Calculated properties

At the PBEsol level, Hf2TiNbN4 in P2/m shows an electronic density of states near the Fermi level (within about 0.2 eV) of 0.383 states/eV per atom, a shear modulus (VRH average) of 176.8 GPa, a Young's modulus (Voigt–Reuss–Hill average) of 441.2 GPa, a Poisson's ratio (Hill) of 0.248, an aggregate compressional wave velocity VP of 7.006 km/s and an aggregate shear-wave velocity VS of 4.055 km/s.
At the HSE06 level, Mg3ZnO4 in No. 12 (1.5 GPa) shows a calculated energy gap of 5.20 eV.
At the HSE12 level, IrSnS in No. 14 shows a calculated smallest direct gap of 1.715 eV.
At the optB88-vdW level, WIr2Rh in No. 63 (remark: doubtful: it includes the strain energy of another functional's geometry) shows a WIr3–WRh3 mixing energy (P63/mmc endmembers as reference) of -1.703 meV/atom.
At the r²SCAN level, TiCuIn in No. 194 shows an atomic volume of 16.5 Å3/atom.
According to HSE06, Y3Au3Ag3Al2Ga in No. 44 (+2.4% [001] uniaxial strain) has an atomic volume of 19.8 Å3/atom.
At the DSH level, Ba3SSe2 in Immm shows a calculated energy gap of 3.47 eV.
At the PET-MAD-S 1.6 (machine-learned potential) level, Cs2RbAsF6 in No. 225 (+0.8% [110] uniaxial strain) shows a lowest zone-center optical phonon frequency (negative if imaginary) of -65.58 cm-1.
According to r²SCAN, MoWS6 in No. 12 has an average bond length from Mo to its 6 closest atoms of 2.375 Å and an average bond length from W to its 6 closest atoms of 2.364 Å.
At the rev-vdW-DF2 level, Ga5N2As3 in No. 44 (remark: doubtful: it includes the strain energy of another functional's geometry) shows an enthalpy of formation of -0.20 eV/atom.
According to LDA, BeMgZn2S4 in P-42m has an aggregate compressional wave velocity VP of 6.185 km/s, an aggregate shear-wave velocity VS of 3.221 km/s and an elastic Debye temperature θD of 409.2 K.
At the PBEsol level, VTaAl6 in No. 123 shows a shear modulus (VRH average) of 107.6 GPa, a Young's modulus (Voigt–Reuss–Hill average) of 254.2 GPa, an elastic stiffness c11 of 250.3 GPa, an elastic stiffness c12 of 100.4 GPa, an elastic stiffness c13 of 53.44 GPa and an elastic stiffness c33 of 281.7 GPa.
According to HSE06, Pb2SnSiAs4 in No. 82 has an atomic volume of 27.5 Å3/atom.
At the rVV10 level, Zr2MoSe3Te3 in P3m1 shows a lowest zone-center optical phonon frequency (negative if imaginary) of 22.48 cm-1.
According to AM05, HfIrSi2 in Pmn21 has an atomic volume of 14.9 Å3/atom.
According to PBEsol, Mg2ZnSTe2 in No. 44 has an atomic volume of 27.8 Å3/atom.
At the HSE06 level, WO2 in No. 225 (-0.5% biaxial strain parallel to (001)) shows a lowest zone-center optical phonon frequency (negative if imaginary) of -203.2 cm-1.
According to optB88-vdW, LuSi in No. 63 (in the unit cell of HfSi) (remark: doubtful) has an average electron speed at the Fermi level of 4.153 10⁵ m/s.
According to HSE06, AlB2N3 in P3m1 (+1% biaxial strain in the (11-20) plane) has a calculated energy gap of 4.39 eV.
At the HSE06 level, Sn2PbSi in P3m1 (at 3 GPa) shows a lowest zone-center optical phonon frequency (negative if imaginary) of 20.22 cm-1.
According to r²SCAN, CaPdBi in No. 216 has an elastic stiffness c44 of 19.70 GPa, a Poisson's ratio (Hill) of 0.329, an aggregate compressional wave velocity VP of 3.536 km/s, an aggregate shear-wave velocity VS of 1.785 km/s and an elastic Debye temperature θD of 201.8 K.
At the MACE-MPA-0 (machine-learned potential) level, PdP2O6 in Pmna shows an atomic volume of 15.3 Å3/atom. When it is measured, the volume is 13.41 Å³/atom (diffraction).
According to r²SCAN, Li3Tl in No. 225 (3 GPa) (remark: without LO-TO splitting) has a highest Γ-point phonon frequency of 386 cm-1.
According to r²SCAN, Ag2HgGeTe4 in No. 121 has an enthalpy of formation of -0.12 eV/atom.
According to r²SCAN, CdZnGe in No. 63 (remark: doubtful: it relaxed to a cell whose proportions differ from the given one's by over 8%) has an atomic volume of 21.0 Å3/atom.
According to r²SCAN, BAlAs2 in No. 25 (-1.5% biaxial strain parallel to (001)) has an energy relative to the unstrained structure of 4.828 meV/atom and a mean in-plane stress (negative in compression) of -2.922 GPa.
According to AK13, Ga4AlAs3N2 in No. 5 has a harmonic average of the effective mass of holes over crystal directions of 0.998 m0.
According to PBEsol, LiTi2IO6 in No. 146 has an enthalpy of formation of -2.12 eV/atom.
At the HSE06 level, Pb3CdTe4 in No. 47 (+2% biaxial strain parallel to (001)) (remark: doubtful: the gap is so narrow that the bands may be crossed or inverted) shows a calculated energy gap of 0.13 eV.
At the HSE06 level, Si3Sn in No. 139 shows a calculated energy gap of 0.00 eV.
According to r²SCAN, ScLaZnIn in F-43m has an atomic volume of 25.0 Å3/atom.
At the r²SCAN level, cubic Zr2C in No. 227 shows a mass density of 6.166 g/cm³, an average nearest-neighbor distance of 2.295 Å, a lattice parameter a of 9.428 Å and an average Zr-site bond length (3 nearest neighbors) of 2.295 Å.